DFT results

Q: What does LDA give for phosphorus trichloride in P6<sub>3</sub>, No. 173 (at 0.5 GPa) (remark: without LO-TO splitting)?
A: The ω<sub>max</sub>(Γ) is 492 cm^-1.

Q: What does r2SCAN give for Hf<sub>2</sub>InS in R3m, No. 160 (on the lattice of Ti2InS)?
A: The room-temperature resistivity is 31.3 uOhm cm.

Task: estimate the PBEsol result for Sr<sub>2</sub>Cu<sub>2</sub>HfSe<sub>5</sub> in C2/m, No. 12.
Answer: formation enthalpy -1.26 eV per atom

Q: What does rigid-ion Morse (force field) give for ilmenite-type nickel titanate (-1.5% uniaxial strain along [0001]) (remark: not the ground state)?
A: The mean atomic volume is 10.3 Å3/atom.
Experiment gives unstrained NiTiO3 (R-3) a volume of 10.11 Å³/atom (diffraction).